Within GGA-PBEsol, In3Ga4P7 [No. 160] is found to have a calculated energy band gap of 0.73 eV. Within LDA, gray tin (tin) is found to have a polycrystalline shear modulus in the Voigt-Reuss-Hill approximation of 23.54 GPa, a Young's modulus (Voigt–Reuss–Hill average) of 60.22 GPa, an elastic stiffness c11 of 67.20 GPa, an elastic stiffness c12 of 34.63 GPa, an elastic stiffness c44 of 30.13 GPa and a VRH Poisson's ratio of 0.279. Experiment gives it a C11 of 69.1 GPa (α (diamond cubic)), a C12 of 29 GPa (diamond) and a C44 of 36.2 GPa (semiconducting form). Experiment gives Sn (I41/amd) a shear modulus of 18 GPa. Experiment gives Sn (beta (white tin), I41/amd) a Poisson's ratio of 0.33. Experiment gives Sn (β, I41/amd) a Young's modulus of 50 GPa. Within MACE-MPA-0 (machine-learned potential), YSiGeNbO8 [I-4m2] is found to have a lowest optical-branch frequency at the BZ center (negative for an imaginary mode) of 114.1 cm^-1. In2GaPAs2 [No. 156] was studied in HSEsol, where its calculated smallest valence-to-conduction band gap at the same k-point equals 0.618 eV. Li4CdGeO4 [C2/m] was studied in GGA-PBEsol, where its volume per atom equals 10.7 Å^3/atom. Within PBE+D3(BJ), TaInF5 [No. 71] is found to have an E_f of -2.09 eV atom⁻¹. WMo2N3 [No. 36] (+1.5% (001) biaxial strain) was studied in r²SCAN, where its longest Mo–neighbour distance in the first coordination sphere equals 2.214 angstrom and its relative change in the (001) interplanar spacing equals -0.897 %. Within MEAM (force field), iron palladium [No. 166] is found to have a polycrystalline shear modulus in the Voigt-Reuss-Hill approximation of 47.57 GPa, a Young's modulus (Voigt–Reuss–Hill average) of 130.5 GPa, an elastic stiffness c11 of 292.8 GPa, an elastic stiffness c12 of 161.7 GPa, an elastic stiffness c13 of 114.7 GPa and an elastic stiffness c33 of 203.1 GPa. Li6PBi [No. 187] (-1.5% (0001) biaxial strain) was studied in PET-OMAD-S (machine-learned potential) (remark: without LO-TO splitting), where its highest Γ-point phonon frequency equals 481 cm^-1. Within r²SCAN+rVV10, β-BiI [C2/m] is found to have a hole eff. mass (directional harmonic avg.) of 0.350 m0. In4TeSe2S [No. 156] was studied in HSE06@PBE, where its calculated smallest valence-to-conduction band gap at the same k-point equals 0.748 eV. A sheet of lead sulfide was studied in PW91, where its electron band mass equals 0.16 m0. Na2AgBi3S6 [No. 12] (+1% (001) biaxial strain) was studied in HSE (remark: doubtful: the step to a band edge, which was taken from another method's bands, may not hold here), where its calculated energy band gap equals 1.59 eV. Within PET-OMAD-S+D3(BJ) (machine-learned potential), ordered W0.75Mo0.25S2 [No. 44] (+2.25% (010) biaxial strain, out-of-plane dimension fixed) is found to have an energy relative to the unstrained structure of 16.16 meV per atom and a mean in-plane stress (negative in compression) of 6.668 GPa. Within SevenNet-0 (machine-learned potential), TiZrCN [No. 123] (ε_[100] = +1.5%, uniaxial) is found to have an energy relative to the unstrained structure of 2.449 meV per atom and an applied uniaxial stress (σ > 0 for tension) of 4.553 GPa. Nb3ReS4Se4 [P3m1] was studied in r²SCAN, where its calculated energy band gap equals 0.00 eV. Within GGA-PBE, a sheet of Sc4S3Se3 is found to have an ionization potential of 6.49 eV. Within LDA, h-BN [P63/mmc] is found to have a volume per atom of 8.7 Å^3/atom. In experiments on BN (P63/mmc), the volume is 9.04 Å³/atom (diffraction). PbSi2Ge3 [Cm] (+1.5% biaxial strain in the (100) plane) was studied in GGA-PBEsol, where its volume per atom equals 24.6 Å^3/atom. Within MACE-MPA-0 (machine-learned potential), Pt2PdNiSi4 [Pm] (remark: without LO-TO splitting) is found to have a highest Γ-point phonon frequency of 387 cm^-1. Within GGA-PBE, MgCdTe2 [R3m] is found to have a volume per atom of 35.4 Å^3/atom. Within SevenNet-0 (machine-learned potential), MgCdZn2S4 [P3m1] (remark: without LO-TO splitting) is found to have a highest Γ-point phonon frequency of 332 cm^-1. Within vdW-DF-C09, Zr2WMoS8 [No. 156] (at a pressure of 3 GPa) (remark: doubtful) is found to have a D(E) averaged from about 0.4 eV below to about 0.4 eV above EF of 0.170 states/eV per atom. SnPN3 [No. 38] was studied in GGA-PBEsol, where its volume per atom equals 13.8 Å^3/atom.